ZrCaGe$_{2}$O$_{7}$ (C2, monoclinic)
functional: r²SCAN+D3(BJ)-ATM
remark: doubtful: it includes the strain energy of another functional's geometry
formation energy: -2.7 eV/atom

Nb$_{2}$TaZrN$_{4}$ (P3m1, trigonal)
functional: DFT-HSE06
formation energy: -1.4 eV/atom

NbRuNiAl (I-4m2)
functional: HSE03+SOC
density of states within about 0.2 eV of the Fermi level: 0.201 states/eV per atom
mean Fermi velocity: 2.640 10⁵ m/s

orthorhombic silver aluminium oxide, +1.5% uniaxial strain along [001]
functional: SCAN0
computed smallest direct gap: 3.582 eV

ordered Ga$_{0.2}$Al$_{0.8}$P (I$\bar{4}$, tetragonal), +1.6% biaxial strain in the (001) plane
functional: PET-OMAD-S+D3(BJ) (machine-learned potential)
volume: 20 Å³/atom

Ge$_{3}$N$_{4}$ (trigermanium tetranitride) (I$\bar{4}$3d, cubic)
functional: DFT-PBEsol
formation energy: -0.1 eV/atom
experiment: Ge3N4 (phase not stated): formation enthalpy = -15.7 kcal/mol (298 K)

ordered Zr$_{4}$Al$_{0.5}$In$_{0.5}$ (P4/m, tetragonal)
functional: optB88-vdW
density of states within about 0.4 eV of the Fermi level: 1.104 states/eV per atom

Nb$_{2}$Ta$_{2}$Ti (C2/m, monoclinic)
functional: PET-OMAD-S (machine-learned potential)
shear modulus (Hill average): 23.66 GPa
Young's modulus (Hill average): 67.39 GPa
Poisson's ratio (Hill average): 0.424
longitudinal speed of sound in a polycrystal: 3.963 km/s
transverse speed of sound in a polycrystal: 1.441 km/s
elastic Debye temperature: 188.2 K

FeB (iron monoboride) (Cmcm, orthorhombic), +1.2% biaxial strain in the (001) plane
functional: r²SCAN+rVV10
density of states within about 0.2 eV of the Fermi level: 0.472 states/eV per atom
mean Fermi velocity: 3.798 10⁵ m/s
spin polarisation near the Fermi level: -48.63 %
largest spin moment on one atom: 2.076 μB
energy relative to the unstrained cell: 3.709 meV/atom
mean in-plane stress, positive in tension: 6.120 GPa
experiment: unstrained FeB (Pnma): ordered moment = 1.1 μB (for Fe, 4 K, magnetisation)

AlCuHf$_{2}$ (Pmmm, orthorhombic)
functional: BEEF-vdW
formation energy: -0.2 eV/atom

BaCaS2 (R-3m), +0.8% biaxial strain in the (0001) plane
functional: DFT-PBEsol
energy relative to the unstrained cell: 0.830 meV/atom
mean in-plane stress, positive in tension: 0.677 GPa

ZnZrSc$_{2}$ (P4/mmm, tetragonal)
functional: DFT-HSE06
remark: doubtful
mean Fermi velocity: 3.140 10⁵ m/s

chalcopyrite AISe (I$\bar{4}$2d, tetragonal)
functional: DFT-HSE06
computed smallest direct gap: 0.982 eV
experiment: band gap = 1.18 eV

Bi$_{4}$P$_{2}$S$_{3}$ (P$\bar{3}$m1, trigonal)
functional: DFT (LDA)
lowest optical phonon at the zone centre (negative if imaginary): 25.42 cm⁻¹

Fe$_{2}$CaSi$_{2}$N (I4/mmm, tetragonal)
functional: DFT-HSE06
formation energy: -0.5 eV/atom

AgSc2AsSe2 (I-4m2)
functional: DFT-HSE06
computed band gap: 1.9 eV

Hf$_{2}$GeN (P6$_{3}$/mmc, hexagonal), +2.4% biaxial strain in the (0001) plane, other dimensions held
functional: SevenNet-l3i5 (machine-learned potential)
lowest optical phonon at the zone centre (negative if imaginary): 45.29 cm⁻¹

Ga$_{2}$AgAu$_{2}$ (P$\bar{3}$m1, trigonal)
functional: PET-OMat-S (machine-learned potential)
elastic constant C44: 14.15 GPa
Poisson's ratio (Hill average): 0.443
longitudinal speed of sound in a polycrystal: 2.858 km/s
transverse speed of sound in a polycrystal: 0.915 km/s
elastic Debye temperature: 115.4 K

SrCO$_{3}$ (strontium carbonate) (R3m, rhombohedral), -1.5% biaxial strain in the (11-20) plane
functional: MS0
volume: 13 Å³/atom
experiment: unstrained SrCO3 (Pnma): volume = 12.95 Å³/atom (diffraction)

ScK$_{2}$F$_{5}$ (P4/mmm, tetragonal)
functional: DFT-HSE06
remark: doubtful
hole mass (harmonic mean over directions): 4.673 m_e

β-triberyllium dinitride, +2.4% biaxial strain in the (0001) plane, other dimensions held
functional: DFT (LDA)
computed band gap: 4.4 eV
experiment: Be3N2 (Ia-3): band gap = 3.8 eV (film, ellipsometry)

Mg2Hg3Se3Te2 (R3m), +3% biaxial strain in the (0001) plane, other dimensions held
functional: DFT-PBEsol
energy relative to the unstrained cell: 16.38 meV/atom
mean in-plane stress, positive in tension: 2.716 GPa

Hg2SiGeP4 (I-4)
functional: DFT (LDA)
remark: without LO-TO splitting
highest zone-center phonon: 465 cm-1

Hg$_{6}$S$_{5}$Se (C2/m, monoclinic)
functional: SevenNet-l3i5 (machine-learned potential)
shear modulus (Hill average): 15.09 GPa
Young's modulus (Hill average): 42.21 GPa
Poisson's ratio (Hill average): 0.399
longitudinal speed of sound in a polycrystal: 3.161 km/s
transverse speed of sound in a polycrystal: 1.295 km/s
elastic Debye temperature: 155.3 K